We ran HSE06 on cubic strontium hafnium oxide [Pm-3m] (at 10 gigapascals) and found that its calculated smallest direct gap is 5.715 eV. In the lab, SrHfO3 (Pnma) shows a band gap of 6.1 eV (film, spectroscopic ellipsometry).
We ran DD-PBE0 on AlBNP [P3m1] and found that its calculated smallest direct gap is 2.197 eV.